Simulation summary

We ran GGA-PBEsol on BO2PS2 (C2) and found that its enthalpy of formation is -1.23 eV per atom.

When a sheet of Hf2ZrS3Se3 (Cm) (1 layer) is calculated with PET-OMAD-S+D3(BJ) (machine-learned potential), the enthalpy of formation is -1.35 eV per atom.

When Cs2F6Ti (P-3m1) is calculated with SCAN (remark: doubtful: it includes the strain energy of another functional's geometry), the enthalpy of formation is -3.56 eV per atom.

We ran optB86b-vdW on tetragonal NaTaO3 (P4/mbm) (remark: doubtful: it includes the strain energy of another functional's geometry) and found that its enthalpy of formation is -2.85 eV per atom. Experiment gives NaTaO3 (orthorhombic perovskite, Pnma) a formation enthalpy of -1378 kJ/mol (powder, 298 K, oxide melt solution calorimetry with thermochemical cycle).

We ran RPBE on Ba2GeSSe2Te (Pm) (remark: doubtful: it includes the strain energy of another functional's geometry) and found that its enthalpy of formation is -1.25 eV per atom.

When CN5Nb2Ta4 (Pm) is calculated with PET-OMat-S (machine-learned potential), the enthalpy of formation is -1.02 eV per atom.

When Bi2SiZn (I-42d) is calculated with PBE+D3(BJ) (remark: doubtful: it includes the strain energy of another functional's geometry), the enthalpy of formation is 0.28 eV per atom.

We ran PET-MAD-S 1.6 (machine-learned potential) on MoN2Zr (P-6m2) and found that its enthalpy of formation is -1.07 eV per atom.

We ran PET-OMAD-S (machine-learned potential) on Se3Te5 (Pm-3m) and found that its enthalpy of formation is 0.03 eV per atom.

We ran PET-MAD-S 1.6 (machine-learned potential) on Al4AsPSb2 (Cm) and found that its enthalpy of formation is -0.42 eV per atom.

When AsClFe2 (P4mm) is calculated with LDA (remark: doubtful: it includes the strain energy of another functional's geometry), the enthalpy of formation is -0.10 eV per atom.

When Ir3Ni3Pd2Si4 (Pm) is calculated with optB86b-vdW (remark: doubtful: it includes the strain energy of another functional's geometry), the enthalpy of formation is -0.50 eV per atom.